Crystal; Symmetry; System; Method; Remark; Volume per atom [Å³/atom]; experimental value
ordered Ta1.5Nb1.5Si; R32; -; GGA-PBEsol; -; 16.3; -
PtCdF6; R-3m; -; GGA-PBEsol; doubtful; 16.1; PtCdF6 (R-3): volume = 13.82 Å³/atom (diffraction)
ordered In0.5Sc0.5N; P3m1; -; r²SCAN; -; 15.0; -
matlockite-type SrFCl; P4/nmm; (001) biaxial strain, ε = -1.2%; PET-MAD-S 1.6 (machine-learned potential); -; 19.7; unstrained SrFCl (P4/nmm): volume = 19.74 Å³/atom (diffraction)
ZrSi3O8; R3m; -; LDA; -; 19.7; -
GaReCo2; Fm-3m; -; MACE-MPA-0 (machine-learned potential); -; 12.5; -
antifluorite Li2O; -; -; r²SCAN; -; 8.0; volume = 8.22 Å³/atom (diffraction)
half-Heusler NiTiSi; -; -; SevenNet-0+D3(BJ) (machine-learned potential); -; 14.0; NiTiSi (Pnma): volume = 13.19 Å³/atom (diffraction)